AgLa2Mg (Amm2, No. 38)
functional: vdW-DF
remark: doubtful: it relaxed to a cell whose proportions differ from the given one's by over 8%
lowest q = 0 optical phonon frequency ν_opt (minus sign if imaginary): 66.95 cm^-1

3R-NbSe2 (R3m), -0.5% biaxial strain in the (0001) plane
functional: DFT-LDA
computed E_g: 0.0 eV
lab value: unstrained NbSe2 (2H, P63/mmc): band gap = 0 eV (a metal, no gap)

Co2Ge2Hf (I4/mmm, No. 139)
functional: mBEEF
near-Fermi-level density of states (DOS, window half-width ≈ 0.2 eV): 0.437 states/eV per atom

Al2BInN4 (P-42m, No. 111), at 2.5 GPa
functional: SCAN
computed smallest direct gap: 2.558 eV

CsCl-type CoGa, +6.75% shear strain between [001] and [110]
functional: HSE06 hybrid DFT
computed E_g: 0.0 eV

Sr2Rh (Fm-3m)
functional: HSE06 hybrid DFT
ΔH_f: -0.1 eV per atom

CuIO6Sr (P312, No. 149), +0.75% uniaxial strain along [1-100]
functional: SevenNet-0+D3(BJ) (machine-learned potential)
cell volume per atom: 14 Å³/atom

Mg3Rh2Ir (Cmmm)
functional: PET-OMat-S (machine-learned potential)
cell volume per atom: 15 Å³/atom

Y2ZnGa (P4/mmm)
functional: DFT (PBEsol)
direction-averaged ρλ: 19.11 10⁻¹⁶ Ω m²
basal-plane resistivity scaling figure of merit (ρ_0λ): 16.94 10⁻¹⁶ Ω m²
ρλ product along [001]: 25.69 10⁻¹⁶ Ω m²
Voigt-Reuss-Hill Poisson ratio ν_VRH: 0.259
polycrystalline P-wave velocity: 4.576 km/s
polycrystalline transverse sound velocity: 2.611 km/s

BCNi4Sc2Si2 (Amm2, No. 38)
functional: HSE06 hybrid DFT
ΔH_f: -0.5 eV per atom

Cu2MgS4Si (Pmn21, No. 31)
functional: HSE06 hybrid DFT
computed E_g: 3.1 eV
lab value: band gap = 3.2 eV (powder, UV/Vis/NIR diffuse reflectance)

SSe2 (C2, No. 5), +2.4% biaxial strain in the (010) plane, other dimensions held
functional: LMBJ
computed smallest direct gap: 1.783 eV

AlGa3Sc4 (Cm, No. 8)
functional: PET-OMat-S (machine-learned potential)
ΔH_f: -0.5 eV per atom

In3AlSb2Te6 (C2/m)
functional: HSE06 hybrid DFT
ΔH_f: -0.2 eV per atom

Ca2Zn2S3Se (Pm)
functional: HSE06 hybrid DFT
computed E_g: 2.6 eV

AlInS4Zn (I-4, No. 82)
functional: r2SCAN meta-GGA
cell parameter a: 5.525 Å
c: 10.42 Å
volumetric mass density: 3.503 g/cc
average nearest-neighbor distance ⟨d_NN⟩: 2.302 Å
minimum first-shell coordination distance d_min of Zn: 2.344 Å
longest Zn bond length in the first coordination shell: 2.344 Å